Computed values

zircon-type YbVO4 | DFT (r2SCAN) | shear modulus: 53.9 GPa | Young's modulus: 144 GPa | Poisson ratio: 0.34 | density: 6.20 g/cm³ | hydrostatic bulk modulus: 144 GPa | universal anisotropy index: 2.6; vs experimental value: bulk modulus 141 GPa (powder, high-pressure X-ray diffraction in methanol-ethanol)
tetragonal Mg1 P1 Rb1 (P4/nmm, #129) | r2SCAN+rVV10 shifted to the HSE06 gap | refractive index at long wavelengths: 2.42 | electronic permittivity: 5.84 | refractive index at 589 nm: 2.66 | birefringence at long wavelengths: 0.035 | birefringence at 589 nm: 0.065 | onset of direct absorption at 1 per μm: 2.51 eV
cubic Co2 Pt1 Te4 (Fd-3m, #227) | DFT (r2SCAN) | unscreened plasma energy of free electrons: 2.83 eV | lowest plasmon: 4.64 eV | width of clear window above plasmon: 0.00 eV | sunlight absorbed by an opaque piece: 48 % | daylight through a 10 nm film: 25 % | mean interband ε2 from 800 to 2500 nm: 26
rhombohedral Bi1 O6 Sc1 Zn2 (R3, #146) | DFT (r2SCAN) | energy above hull: 32 meV/atom | cohesive energy: 4.55 eV/atom | density: 6.85 g/cm³ | formation energy with spin-orbit coupling: -1.872 eV/atom
tetragonal Cu4 Sb1 (I4/m, #87) | DFT (r2SCAN) | mean Bader basin volume (Cu): 12.3 Å³ | mean Bader basin volume (Sb): 19.6 Å³
triclinic O1 Ti1 (P1, #1) | r2SCAN+U | elastic constant (C24): -7.8 GPa | elastic constant (C25): 1.3 GPa | elastic constant (C26): -2.4 GPa | elastic constant (C34): 8.3 GPa | elastic constant (C35): -27.6 GPa | elastic constant (C36): -11.7 GPa
Ag3MnS4 (I-42m) | DFT (r2SCAN) | mean Bader basin volume (Ag): 21.0 Å³ | mean Bader basin volume (Mn): 11.0 Å³ | mean Bader basin volume (S): 24.8 Å³
orthorhombic Sb1 Sn3 Te2 (Immm, #71) | r2SCAN+rVV10 | volume: 30 Å³ per atom
rhombohedral Hf2 Ni3 Sn2 (R3m, #160) | DFT (r2SCAN) | shear modulus: 56.9 GPa | Young's modulus: 152 GPa | Poisson ratio: 0.33 | density: 10.9 g/cm³ | hydrostatic bulk modulus: 149 GPa | universal anisotropy index: 0.67
hexagonal B6 Cr2 Sc1 (P6/mmm, #191) | DFT (r2SCAN) | states at the Fermi level: 0.20 per eV per atom
hexagonal P4 Rh6 Sr1 (P-6m2, #187) | DFT (r2SCAN) | electrons per atom (filled shells, Rh 4d): 8.3 | band centre from the Fermi level (filled shells, Rh 4d): -3.27 eV | electrons per atom (filled shells, P 3p): 3.5 | band centre from the Fermi level (filled shells, P 3p): -5.26 eV
tetragonal K4 O4 Pd1 (I4/m, #87) | DFT (r2SCAN) | magnetic moment: 0.2 μB per atom
tetragonal Ge1 Pd2 (P4/nmm, #129) | DFT (r2SCAN) | nearest neighbours (Pd–Ge): 2.41 Å
orthorhombic Ag2 Al1 Au4 (Cmmm, #65) | DFT (r2SCAN) | states at the Fermi level per eV per atom of its element (Ag 4d): 0.032 | states at the Fermi level per eV per atom of its element (Au 5d): 0.078 | states at the Fermi level per eV per atom of its element (Al 3p): 0.21
monoclinic Fe1 O6 Pu1 Tl1 (C2/c, #15) | r2SCAN+U | mean Bader charge (Tl): 1.70 e | mean Bader charge (Fe): 1.92 e | mean Bader charge (Pu): 2.68 e | mean Bader charge (O): -1.05 e
cubic Cl8 Sn3 Sr1 (Pm-3m, #221) | r2SCAN+rVV10 shifted to the HSE06 gap | refractive index at long wavelengths: 2.10 | electronic permittivity: 4.39 | refractive index at 589 nm: 2.18 | Abbe number: 19 | onset of direct absorption at 1 per μm: 4.33 eV | theoretical onset above band gap: 0.86 eV
tetragonal Ag1 Au2 Pd1 (P4/mmm, #123) | DFT (r2SCAN) | mean Bader charge (Pd): 0.00 e | mean Bader charge (Ag): 0.28 e | mean Bader charge (Au): -0.14 e
orthorhombic Co2 F2 O3 Te1 (Pnma, #62) | r2SCAN+U | electrons per atom (filled shells, Co 3d): 7.2 | band centre from the valence band top (filled shells, Co 3d): -2.37 eV | electrons per atom (filled shells, Te 5s): 1.4 | band centre from the valence band top (filled shells, Te 5s): -8.25 eV | electrons per atom (filled shells, Te 5p): 1.9 | band centre from the valence band top (filled shells, Te 5p): -4.50 eV
monoclinic Ac2 La1 Rb3 S6 (C2/m, #12) | r2SCAN+rVV10 shifted to the HSE06 gap | onset of direct absorption at 1 per μm: 3.78 eV | theoretical onset above band gap: 0.14 eV | onset of direct absorption at 10 per μm: 3.93 eV | direct absorption at 589 nm: 0.00 per μm | efficiency of an ideal solar cell 0.5 μm thick by direct absorption: 0.3 %
tetragonal Ag1 Ca1 Co1 P1 (P4/nmm, #129) | DFT (r2SCAN) | nearest neighbours (Co–P): 2.21 Å | nearest neighbours (Ag–Ag): 2.68 Å | nearest neighbours (Ca–P): 2.99 Å
monoclinic Br3 I1 Pt1 (Cc, #9) | r2SCAN+rVV10 | volume: 30 Å³ per atom
orthorhombic C3H5N3O8 (Cmc21, #36) | r2SCAN+rVV10 | distance to the next valence band: 0.00 eV
orthorhombic Cs1 F5 Hg2 (Immm, #71) | DFT (r2SCAN) | distance to the next valence band: 0.29 eV
hexagonal Al1 N1 Nb1 Ti1 (P-6m2, #187) | DFT (r2SCAN) | volume: 14 Å³ per atom